## orthorhombic HfZrTiN3 (space group Imm2, orthorhombic), -0.75% uniaxial strain along [100]
PBEsol results
average volume per atom: 11 Å3/atom

## fcc Co, +1.2% biaxial strain in the (001) plane
PBEsol results
average volume per atom: 10 Å3/atom
experimental value: unstrained Co (Fm-3m): volume 11.13 Å³/atom (diffraction)

## rock-salt YS
PBEsol results
average volume per atom: 20 Å3/atom
experimental value: volume 20.65 Å³/atom (diffraction)

## β-Si3N4, +2.4% uniaxial strain along [1-100]
PBEsol results
average volume per atom: 11 Å3/atom
experimental value: unstrained Si3N4 (P63/m): volume 10.39 Å³/atom (150 K, diffraction)